DFT results

We ran GGA-PBE on selenium substituting for chlorine in Cs₂AgInCl₆ double perovskite (Fm3̄m) (8.33% Se-doped) and found that its unit cell dimension a is 10.70 Å, its doped-site bond distance d_avg, averaged over the 2 nearest neighbours is 2.642 Å and its lattice volume change on a per-atom basis is 1.459 %.
We ran r²SCAN on manganese substituting for copper in stannite-type Cu₂HgSnSe₄ (12.5% Mn-doped) (remark: doubtful: the moment doesn't fit the electron count, so bands are partly filled on this k-mesh) and found that its total spin magnetic moment of the cell is 4.488 μB and its max. atomic spin moment ms is 4.244 μB.
We ran GGA-PBE on a neutral tantalum vacancy defect in trigonal TaSi₃C₄ (P3m1) (32-atom supercell, elemental reference states) and found that its ΔEf is 3.42 eV.
We ran GGA-PBE on orthorhombic HfNbW₂O₈ (Pmmm) (remark: doubtful: it includes the strain energy of another functional's geometry) and found that its heat of formation is -2.32 eV/atom.
When a (010)-oriented surface of monoclinic NbWGe₂Si₂ (Cm) (film thickness 6.6 Å) is calculated with rev-vdW-DF2, the near-Fermi-level density of states (DOS, window half-width ≈ 0.2 eV) is 0.546 states/eV per atom.
We ran GGA-PBE on a 2D sheet of monoclinic Sn₂PtSSe₅ (Cm) (1-layer slab) (remark: doubtful) and found that its electron affinity χ is 4.62 eV.
We ran HSE06@PBE on a 2D sheet of BiSb₃Te₅Se and found that its computed E_gap is 1.11 eV.
When Sc substituting for Ti in TiTaAl6 (P4/mmm) (under +1% of biaxial strain in the (001) plane, 1 in 4) is calculated with GGA-PBE, the unit cell dimension a is 3.887 Å, the lattice parameter c is 8.641 Å, the doped-site bond distance d_avg, averaged over the 12 nearest neighbours is 2.884 Å and the lattice volume change on a per-atom basis is 0.708 %.
We ran r²SCAN on tin substituting for bismuth (site 2 of 3) in a sheet of In₂SbBi (substituted fraction x = 1/6) (remark: doubtful) and found that its vacuum work function is 4.83 eV.
We ran GGA-PBEsol on nickel substituting for copper in trigonal CoCuAl₃ (P3m1) (substituted fraction x = 1/6) and found that its substitution energy is -0.74 eV.
We ran PET-OMat-S (machine-learned potential) on a (112̄0)-oriented surface of trigonal In₂GaSb₃ (P3m1) (film thickness 6.8 Å) and found that its surface energy per unit area is 0.37 J/m2.
We ran GGA-PBEsol on a (010)-oriented surface of monoclinic ordered Mg₀.₂₅Zn₀.₇₅O (Cm) (film thickness 4.9 Å) and found that its surface energy per unit area is 1.19 J/m2.
When a (100)-oriented surface of rutile GeO₂ (film thickness 13.3 Å) is calculated with GGA-PBEsol, the computed E_gap is 1.97 eV. Experiment gives bulk GeO2 (rutile, P42/mnm) a band gap of 4.68 eV.
We ran GGA-PBEsol on a (001)-oriented surface of delta′-Ti₂N (film thickness 13.2 Å) and found that its vacuum work function is 3.64 eV.
When a (010)-oriented surface of orthorhombic AlB₂P₂As (Imm2) (film thickness 6.9 Å) is calculated with GGA-PBEsol, the surface energy per unit area is 1.10 J/m2.
When Ti3Mo4 (C2/m) is calculated with PET-OMat-S (machine-learned potential), the lowest zone-center optical phonon frequency (negative if imaginary) is 82.14 cm^-1.
When a (100)-oriented surface of beta-LiGaO₂ (film thickness 8.1 Å) is calculated with HSE06@PBE, the computed Eg (direct) is 3.682 eV. Experimentally, bulk LiGaO2 (Pna21) has a band gap of 5.6 eV (powder, optical band gap).
When a (010) film of WMo2 (about 9 Å thick ({110} on the underlying cubic axes), with Ta for the outermost Mo) is calculated with vdW-DF, the near-Fermi-level density of states (DOS, window half-width ≈ 0.2 eV) is 0.721 states/eV per atom.
We ran GGA-PBE on a neutral Pd vacancy in IrPd2NiGe2 (P-4m2) (24-atom cell, from the pure elements) and found that its ΔEf is 1.25 eV.
We ran PBE+D3 on a (111)-oriented surface of antifluorite K₂Se (Fm3̄m) (film thickness 8.6 Å) and found that its electron affinity χ is 1.25 eV.
When a (101)-oriented surface of tetragonal Bi₂O₂Se (I4/mmm) (film thickness 7.3 Å) is calculated with GGA-PBE, the electron affinity χ is 2.85 eV.
When a 2D sheet of Al₂PN is calculated with SevenNet-0 (machine-learned potential) (remark: doubtful: the cell and its end members may not have kept one structure), the mixing enthalpy ΔH_mix with respect to AlN and AlP in the same 2D structure is 192.5 meV atom⁻¹.
We ran r²SCAN on a neutral Nb vacancy in YNbO4 (P2/c) (24-atom cell, from the pure elements) (remark: doubtful: it includes the strain energy of another functional's geometry) and found that its ΔEf is 17.96 eV.
When a (001)-oriented surface of B19 TiPt (Pmma) (film thickness 19.3 Å) is calculated with r²SCAN, the vacuum work function is 3.90 eV.